Simulation summary

AM05 predicts that Fe₂AsBr in R3̄m, #166 has a density of electronic states g(E) within roughly 0.2 eV on either side of the Fermi level of 1.420 states/eV per atom, a Fermi-surface average of v_F of 1.713 10⁵ m/s, a degree of spin polarisation around E_F of -61.11 % and a max. atomic spin moment m_s of 1.986 μ_B. DFT-LDA gives MnP-type WP in Pnma a density of electronic states g(E) within roughly 0.2 eV on either side of the Fermi level of 0.391 states/eV per atom. DFT-LDA gives Au₃CuSn₄ in C2/m, #12 a density of electronic states g(E) within roughly 0.2 eV on either side of the Fermi level of 0.316 states/eV per atom. DFT (r2SCAN) predicts that Cu₂AuSn in Fm3̄m, #225 (same cell size and shape as Cu₂NiSn) has a density of electronic states g(E) within roughly 0.2 eV on either side of the Fermi level of 0.193 states/eV per atom and a Fermi-surface average of v_F of 13.46 10⁵ m/s. DFT-LDA predicts that Sr2IrPdO6 in I4/m has a density of electronic states g(E) within roughly 0.2 eV on either side of the Fermi level of 0.650 states/eV per atom, a degree of spin polarisation around E_F of 9.78 % and a max. atomic spin moment m_s of 0.687 μ_B. DFT (PBE) gives ordered Ta₀.₂₅Nb₀.₇₅W in Cmmm, #65 (shear strain of +6.75% between the [001] and [010] directions) a density of electronic states g(E) within roughly 0.2 eV on either side of the Fermi level of 0.701 states/eV per atom, a ΔE vs. the undeformed cell of 25.17 meV/atom and a shear stress σ_s of 6.880 GPa. DFT (r2SCAN) predicts that RhGe in Pm3̄m, #221 has a density of electronic states g(E) within roughly 0.2 eV on either side of the Fermi level of 1.082 states/eV per atom. DFT-LDA gives Ta4Si3Ge in Cmmm a density of electronic states g(E) within roughly 0.2 eV on either side of the Fermi level of 0.423 states/eV per atom. DFT (r2SCAN) gives Cu₂Zn in I4/mmm, #139 a density of electronic states g(E) within roughly 0.2 eV on either side of the Fermi level of 0.288 states/eV per atom and a Fermi-surface average of v_F of 10.71 10⁵ m/s. PBE+D3(BJ) gives WZrS₃Se in P3m1, #156 (remark: doubtful) a density of electronic states g(E) within roughly 0.2 eV on either side of the Fermi level of 0.236 states/eV per atom. DFT (PBE) gives HfTa3C2P2 in P3m1 a density of electronic states g(E) within roughly 0.2 eV on either side of the Fermi level of 0.657 states/eV per atom. r2SCAN+rVV10 gives Ca₄Ag₂PbBi in R3̄m, #166 a density of electronic states g(E) within roughly 0.2 eV on either side of the Fermi level of 0.253 states/eV per atom. DFT (r2SCAN) gives TiS in P6̄m2, #187 (remark: doubtful) a density of electronic states g(E) within roughly 0.2 eV on either side of the Fermi level of 0.162 states/eV per atom. DFT-LDA gives B2 TiRu a density of electronic states g(E) within roughly 0.2 eV on either side of the Fermi level of 0.275 states/eV per atom. Experiment gives KCo2Se2 (I4/mmm) at ambient pressure an ordered moment of 0.6 μB (for Co, powder neutron diffraction). DFT (r2SCAN) predicts that KCo₂Se₂ in I4/mmm, #139 (at a pressure of 1.5 GPa) has a density of electronic states g(E) within roughly 0.2 eV on either side of the Fermi level of 0.460 states/eV per atom, a degree of spin polarisation around E_F of 5.04 % and a max. atomic spin moment m_s of 1.920 μ_B. DFT (PBE) gives ordered Hf₀.₅Ti₀.₅Se₂ in R3̄m, #166 a density of electronic states g(E) within roughly 0.2 eV on either side of the Fermi level of 0.534 states/eV per atom. DFT (PBEsol) predicts that CdSiSe2 in P-6m2 has a density of electronic states g(E) within roughly 0.2 eV on either side of the Fermi level of 0.267 states/eV per atom. DFT-LDA predicts that Pb₂Si₃C₃Sn₂ in R3m, #160 (same cell size and shape as Ge₂Si₃C₃Sn₂) has a density of electronic states g(E) within roughly 0.2 eV on either side of the Fermi level of 0.239 states/eV per atom. DFT (r2SCAN) predicts that TlIn₃SbBi₃ in Amm2, #38 (+3% isotropic strain within the (001) plane) has a density of electronic states g(E) within roughly 0.2 eV on either side of the Fermi level of 0.344 states/eV per atom and an average in-plane stress (tensile positive) of 1.294 GPa. DFT (r2SCAN) gives simple cubic Sb (remark: doubtful) a density of electronic states g(E) within roughly 0.2 eV on either side of the Fermi level of 0.451 states/eV per atom. DFT (PBEsol) predicts that MgBi in P6̄m2, #187 has a density of electronic states g(E) within roughly 0.2 eV on either side of the Fermi level of 0.523 states/eV per atom and a Fermi-surface average of v_F of 10.14 10⁵ m/s. LDA (VWN) gives FePdNi₂ in P4/mmm, #123 a density of electronic states g(E) within roughly 0.2 eV on either side of the Fermi level of 0.839 states/eV per atom, a degree of spin polarisation around E_F of -63.33 % and a max. atomic spin moment m_s of 2.964 μ_B. LAK gives Mg₂ScAsO₂ in I4/mmm, #139 (at a pressure of 4 GPa) a density of electronic states g(E) within roughly 0.2 eV on either side of the Fermi level of 0.014 states/eV per atom. DFT (PBE) predicts that Hf2NbMo2C5 in I4/mmm has a density of electronic states g(E) within roughly 0.2 eV on either side of the Fermi level of 0.396 states/eV per atom.